Calculated properties

At the r2SCANh level, PdGe11O24 (space group P-1) shows a net magnetization of 0.00 Bohr magnetons per atom. According to r2SCAN meta-GGA, CuInGaO4 (space group P21/m) has a net magnetization of 0.00 Bohr magnetons per atom. According to r2SCAN meta-GGA, a (101) slab of VCu (space group P4/nmm) has a surface energy γ of 2.25 J/m2. According to r2SCAN meta-GGA, Zr8N9 (space group P63/mmc) has a net magnetization of 0.00 Bohr magnetons per atom. At the r2SCAN meta-GGA level, LuIn(BO3)2 (space group R-3) shows a calculated lowest direct bandgap of 4.96 eV. At the r2SCAN+rVV10 level, Sr2(CN2)F2 (space group P63/mmc) shows a formation energy of -2.40 eV per atom. According to HSE06 hybrid DFT, In4GaAs5 (space group P21) has a net magnetization of 0.00 Bohr magnetons per atom. According to derived from HSE06, and from the study of a defect (r2SCAN, against HSE06's band edges), Ga(Si) in Be2Al5Si2As9 (space group C2221) has an E_f(ionized Ga, EF = E_VBM) of 0.67 eV. According to r2SCAN meta-GGA, a (310) slab of Ba4Sb2Te (space group I-42d) has a surface energy γ of 0.55 J/m2. At the GGA-PBEsol level, Ba3BeO3(O2) (space group Pma2) shows a net magnetization of 0.00 Bohr magnetons per atom. According to a learned potential, TmZrGa4 (space group Imm2) (pair: Tm Zr) has a minimum MLIP antisite pair formation energy (cells relaxed with the MLIP, not with DFT) of -0.04 eV and a lowest alternative site-ordering energy with the crystal as zero, by MLIP on cells optimised with the MLIP and not DFT (smallest cells, or any cell when clearly below zero) of -6 meV atom⁻¹. According to HSE06 hybrid DFT, Ca6C9H9Br10Cl2 (space group P-3) has a calculated bandgap of 3.21 eV. At the r2SCAN+U level, Zn4Mn3Fe4O16 (space group Cm) shows a bulk modulus B0 of 167 GPa. At the r2SCAN+rVV10 level, BaIn2Al2 (space group I4/mmm) (face: (0 0 1)) shows a Wulff-shape surface energy Σγ_hkl A_hkl/ΣA_hkl of 0.78 J/m2, a relative area of the most exposed facet family in the Wulff construction of 53 %, an equilibrium crystal shape (ECS) flatness of 1, a crystal elongation from the Wulff construction of 1.03, a sphericity of the Wulff shape of 0.94 and a 5 nm particle formation energy of -0.208 eV per atom. At the r2SCAN meta-GGA level, La2Mo6S9 (space group P-1) shows a formation energy of -1.30 eV per atom. At the r2SCAN+rVV10 level, Na2CdSnSe4 (space group I-4) shows a formation energy of -0.86 eV per atom. According to r2SCAN meta-GGA, CaSiTeO6 (space group P-6c2) has a calculated bandgap of 4.20 eV. According to r2SCAN meta-GGA, ScCoGa4Ge (space group P4/mmm) has a net magnetization of 0.00 Bohr magnetons per atom. At the r2SCAN meta-GGA level, a (112) slab of LiGa2PN4 (space group I-4) shows a surface energy γ of 2.22 J/m2. At the r2SCAN meta-GGA level, Mg16Ge10Si6AsN31 (space group P1) shows an elastic shear modulus of 94 GPa and a Young modulus of 237 GPa. At the r2SCAN meta-GGA level, a (110) slab of Rb4TiO4 (space group P-1) shows a surface energy γ of 0.34 J/m2. According to r2SCAN meta-GGA, CoNi3 (space group I4/mmm) has a net magnetization of 0.99 Bohr magnetons per atom. Experimentally, CoNi3 (alloy, Fm-3m) has a saturation moment per atom of 0.9625 μB (magnetic induction). At the r2SCAN meta-GGA level, a (201) slab of Ti2Pd2In (space group P4/mbm) shows a r2SCAN E_ads(CH4, molecular) of -0.22 eV. At the the study of doping limits (r2SCAN, against HSE06's band edges) level, BeP2 (space group C2/c) shows an n-type doping limit below the CBM of -0.92 eV, an EF − EV at the p-type doping limit of -0.67 eV and a doping limit (lesser of n-type and p-type) of -0.92 eV. According to vdW-DF-cx, SiNF (space group P-3m1) has a formation energy of -1.92 eV per atom. At the r2SCAN+D4 level, YGaSe2 (space group R-3m) shows a formation energy of -1.41 eV per atom. According to r2SCAN+rVV10, CuMg3AlTe5 (space group P3m1) has a net magnetization of 0.00 Bohr magnetons per atom. At the r2SCAN, with faces that a learned potential relaxed and DFT didn't level, Rh5HgSn6 (space group P4/mmm) shows a formation energy of a 5 nm nanoparticle from MLIP-relaxed slabs (no DFT relaxation) of -0.113 eV per atom. At the r2SCANh level, Mg2Zn9GaSe12 (space group Pm) shows a net magnetization of 0.00 Bohr magnetons per atom. At the r2SCAN meta-GGA level, Y2FeGaO6 (space group P31m) shows a net magnetization of 0.00 Bohr magnetons per atom. At the r2SCAN meta-GGA level, Hf3Nb4N8 (space group P63/mmc) shows a net magnetization of 0.00 Bohr magnetons per atom. At the HSE06 hybrid DFT level, Li2Cr2O7 (space group P-3) shows a calculated lowest direct bandgap of 3.41 eV.